Within r²SCAN, Mn2Ni2PdCu (P4/mmm) is found to have a volume per atom of 12.7 Å^3/atom.
tetragonal Cu₆NbVTe₈ (P4̄m2, tetragonal) was studied in r²SCAN, where its orientationally averaged effective hole mass (harmonic average) equals 0.428 m_0.
Within r²SCAN, V5Te4 (I4/m) (at 3 GPa) (remark: doubtful) is found to have a density of states within about 0.2 eV of the Fermi energy of 0.310 states/eV per atom, a spin polarisation of the electronic states near the Fermi level of 25.28 % and a maximum local spin moment of 2.336 Bohr magnetons.
Heusler LuNi2Sn (Fm-3m) (on the lattice of UNi2Sn) was studied in r²SCAN, where its ⟨dNN⟩ equals 2.781 Å and its ⟨dNN⟩ (Lu site, 8-fold coordination) equals 2.781 Å.
Within HSE06, tetragonal Al₄SnSiTe₂ (I4̄, tetragonal) is found to have a unit cell dimension a of 6.078 Å, a c of 12.22 Å, a mass density of 3.751 g/cm3, a ⟨dNN⟩ of 2.543 Å, a smallest first-neighbour distance of aluminum of 2.443 Å and a maximum first-shell bond length around aluminum of 2.766 Å.
Within rVV10, rhombohedral TiSnTaS₆ (R3, rhombohedral) is found to have a volume per atom of 22.0 Å^3/atom.
tetragonal BaV₂PbO₆ (P4/mmm, tetragonal) was studied in r²SCAN, where its volume per atom equals 11.9 Å^3/atom.
Within HSE06, tetragonal Cs₂MoOBr₅ (I4mm, tetragonal) is found to have a net magnetic moment μ of 0.11 μB per atom.
rhombohedral Cd₇ZnSeTe₇ (R3m, rhombohedral) was studied in Stillinger-Weber (force field), where its bulk elastic modulus equals 45 GPa.
Within r²SCAN, orthorhombic Mg₂La₃YO₈ (Amm2, orthorhombic) is found to have a formation energy from the elements of -3.49 eV atom⁻¹.
monoclinic Ga₂AlB₂As₅ (Cm, monoclinic) (ordering with Cm symmetry, 50% of pairs unlike) was studied in MACE-MPA-0 (machine-learned potential), where its volume per atom equals 19.4 Å^3/atom.
Measurements on unstrained Al2SiO5 (kyanite, P-1) find a band gap of 9.4 eV (300 K, normal-incidence specular reflectance). kyanite (Al2SiO5) (P-1) (+3% uniaxial strain along [010]) was studied in GW (G0W0 from HSE06), where its calculated Eg (direct) equals 9.066 eV.
Within HSE06, orthorhombic FeWO₄Cl (Pmmn, orthorhombic) (90° spin-spiral state) is found to have a calculated band gap of 3.36 eV.
In experiments on BiOBr (P4/nmm), the volume is 20.64 Å³/atom (diffraction). Within PET-OMAD-S+D3(BJ) (machine-learned potential), tetragonal bismuth oxide bromide (remark: doubtful: it relaxed to a cell whose proportions differ from the given one's by over 8%) is found to have a volume per atom of 19.4 Å^3/atom.
Within PBEsol, hexagonal NaGaAsH (P6₃mc, hexagonal) is found to have an extinction coefficient k at 193 nm of 2.340.
Within vdW-DF-C09, InGa3Al4As8 (C2) (at 3 GPa) is found to have a calculated band gap of 1.06 eV.
Within EAM (force field), tetragonal Cu₅PtNi₂ (I4/mmm, tetragonal) is found to have a volume per atom of 11.5 Å^3/atom.
Measurements on In2O3 (R-3c) find a band gap of 3.0 eV (corundum type, approximate). corundum-type In2O3 (R-3c) was studied in GLLB-SC, where its calculated band gap equals 3.01 eV.
trigonal Sc₂GaF₉ (P3̄m1, trigonal) (-3.6% uniaxial deformation along [0001]) was studied in HSE06, where its unit cell dimension a equals 5.670 Å, its c equals 6.611 Å, its mass density equals 2.982 g/cm3, its ⟨dNN⟩ equals 1.940 Å, its smallest first-neighbour distance of scandium equals 2.006 Å and its maximum first-shell bond length around scandium equals 2.022 Å.
Au5Ag4Sn (P3m1) was studied in r2SCAN+SOC (remark: doubtful: it includes the strain energy of another functional's geometry), where its formation energy from the elements equals 0.08 eV atom⁻¹.
tetragonal ScSn₂TaO₆ (P4/mmm, tetragonal) (keeping the ScPb₂TaO₆ lattice) was studied in r²SCAN, where its calculated Eg (direct) equals 1.967 eV.
tetragonal Pd₉Ni₂Au (P4/mmm, tetragonal) (at 3 gigapascals) was studied in r²SCAN, where its net magnetic moment μ equals 0.39 μB per atom.
As measured, BaAg2As2 (I4/mmm) has a = 4.603, c = 10.867 Å (295 K, diffraction). tetragonal BaAg₂As₂ (I4/mmm, tetragonal) was studied in PBEsol, where its mass density equals 7.404 g/cm3, its ⟨dNN⟩ equals 2.813 Å, its unit cell dimension a equals 4.484 Å, its c equals 11.22 Å and its ⟨dNN⟩ (Ag site, 4-fold coordination) equals 2.693 Å.
tetragonal Mn₇CuO₈ (P4/mmm, tetragonal) (keeping the Mg₇CuO₈ lattice) was studied in r²SCAN, where its density of states within about 0.4 eV of the Fermi energy equals 0.336 states/eV per atom, its spin polarisation of the electronic states near the Fermi level equals 47.64 %, its arithmetic mean of the Voigt and Reuss shear moduli equals 54.00 GPa, its E_Hill equals 150.2 GPa, its second-order elastic constant C11 equals 287.2 GPa and its second-order elastic constant C12 equals 211.0 GPa.